First-principles data

At the GGA-PBEsol level, orthorhombic HgAg2GeSe2Te2 in Fmm2, no. 42 shows a volume of 28.5 Å³ per atom.

According to r2SCANh, RaAs2O6 in P-31m has a theoretical smallest direct gap of 5.254 eV.

According to r2SCAN+D3(BJ), trigonal AlSbSiS in P3m1, no. 156 has a hole mass (harmonic mean over directions) of 0.224 m_e.

In the lab, Zn2V2O7 (C2/m) at ambient pressure shows a volume of 12.71 Å³/atom (diffraction). According to GGA-PBEsol, alpha-zinc pyrovanadate in C2/c, no. 15 (under 3 GPa pressure) has a volume of 12.4 Å³ per atom.

According to MACE-MPA-0 (machine-learned potential), tetragonal RhZr8 in I4/mmm, no. 139 has a lowest optical phonon at the zone centre (negative if imaginary) of -40.66 cm⁻¹.

According to rev-vdW-DF2, monoclinic ordered Ta0.25Nb0.75N in C2/c, no. 15 has a density of states within about 0.4 eV of the Fermi level of 0.204 states/eV per atom.

According to HSE, PbCd3SeTe3 in R3m has a theoretical smallest direct gap of 1.797 eV.

According to SevenNet-0+D3(BJ) (machine-learned potential), orthorhombic ordered W0.5Mo0.5Se2 in Amm2, no. 38 has an energy relative to the P-6m2 order with 0% unlike pairs of 1.235 meV/atom.

At the TASK level, tetragonal PtFe2Mo in I-4m2, no. 119 (remark: doubtful) shows a theoretical band gap of 0.00 eV.

According to GGA-PBEsol, monoclinic HgCd5O6 in C2/m, no. 12 (-0.8% (001) biaxial strain) has a reflectance at 589 nm of 24.00 %, a refractive index at 589 nm of 2.769, an extinction coefficient at 589 nm of 0.606, a refractive index at 193 nm of 1.826 and an extinction coefficient at 193 nm of 1.262.

At the HISS level, orthorhombic Al2Ba3Ge2 in Immm, no. 71 shows a bulk modulus of 37 GPa.

According to GGA-PBEsol, monoclinic ordered Al2S2Se0.5Te0.5 in C2/m, no. 12 has an energy of formation of -0.47 eV per atom.